DFT results

When Hf₃Ti₄N₇ in R3̄m (under biaxial strain of +0.8% in the (0001) plane) is calculated with PBE, the theoretical band gap is 0.00 eV.
When Co₂AuNiAs₂ in P6̄2m is calculated with r2SCAN, the theoretical band gap is 0.00 eV.
We ran PBEsol on ordered Sn₀.₄Ge₀.₆Te in C2/m (under biaxial strain of +1.5% in the (001) plane, other dimensions fixed) (remark: doubtful: the gap is so narrow that the bands may be crossed or inverted) and found that its theoretical band gap is 0.05 eV.
When rubidium bromide in Pm3̄m (under biaxial strain of +2% in the (001) plane) is calculated with GW (G0W0 from PBE), the theoretical band gap is 6.65 eV. Experiment gives unstrained RbBr (Fm-3m) a band gap of 7.5 eV (at an uncertain temperature).
We ran GW (G0W0 from PBEsol) on TiGe in F4̄3m (remark: doubtful: the step to a band edge, which was taken from another method's bands, may not hold here) and found that its theoretical band gap is 0.42 eV.
When BaNCTeCl in P2₁/m (under biaxial strain of -1.2% in the (100) plane) is calculated with HSE06@PBE, the theoretical band gap is 3.41 eV.
We ran RPBE on CdGeCO in P3m1 and found that its theoretical band gap is 0.00 eV.
We ran HSE06@PBE on ordered Sn₀.₂₅Si₀.₇₅O₂ in P3m1 and found that its theoretical band gap is 5.16 eV.
We ran PBE0@PBE on LiNaO in P4/nmm (under biaxial strain of -0.8% in the (001) plane) and found that its theoretical band gap is 5.80 eV.
When HfZrGe2O8 in C2/m (+1.5% uniaxial strain along [010], other dimensions held) is calculated with HSE06@PBE, the theoretical band gap is 3.00 eV.
We ran PBE on MgScGaO₄ in R3m (+4.5% strain applied along the [0001] axis) and found that its theoretical band gap is 2.93 eV.
When cinnabar-phase cadmium telluride (under biaxial strain of -3% in the (101̄0) plane) is calculated with RPBE (remark: doubtful: so small a gap may close between the k-points), the theoretical band gap is 0.07 eV. In the lab, unstrained CdTe (phase not stated) shows a band gap of 1.5 eV (unstressed).
When WZr₃Te₈ in P6̄m2 is calculated with optB86b-vdW, the theoretical band gap is 0.00 eV.
We ran SCAN on marcasite iron ditelluride and found that its theoretical band gap is 0.41 eV. As measured, it has a band gap of 0.92 eV (marcasite, polycrystal, thermal gap, from data above 600 K).
When wurtzite ZnO in P63mc is calculated with MS2, the theoretical band gap is 0.75 eV. When it is measured, the band gap is 3.35 eV (300 K).
When CrNiTe2 in P-3m1 (-1.5% uniaxial strain along [11-20]) is calculated with PBEsol, the theoretical band gap is 0.00 eV.
We ran PBE on Cd₂SnGeO₆ in R3 and found that its theoretical band gap is 0.59 eV.
We ran HSE06 on ordered Hf₀.₅Ti₀.₅O₂ in Cm (+2% strain applied along the [010] axis) and found that its theoretical band gap is 4.61 eV. In the lab, Hf0.5Ti0.5O2 (orthorhombic, Pbcn) shows an optical gap of 3.42 eV (film, annealed, indirect allowed transition, XPS Hf:Ti 0.38:0.62, optical absorption).
We ran GW (G0W0 from PBE) on BaCdSbF in P4/nmm and found that its theoretical band gap is 0.86 eV.
When Lu₂NiSiS₆ in P4/mmm (cell parameters taken from La₂NiSiS₆) is calculated with PBE, the theoretical band gap is 0.00 eV.
When AgAu₃S₂ in C2/m is calculated with PBEsol, the theoretical band gap is 0.16 eV.
When ordered ZnS₀.₅Se₀.₅ in P4̄m2 is calculated with HSE06@PBE, the theoretical band gap is 2.74 eV.
We ran HSE06@PBE on InGa₃Al₂N₆ in P3m1 (under biaxial strain of +1% in the (112̄0) plane) and found that its theoretical band gap is 2.06 eV.
We ran HSE06@PBE on a 2D sheet of BiSbSe₂Te (both in-plane lattice constants changed by +1.5%) and found that its theoretical band gap is 1.26 eV.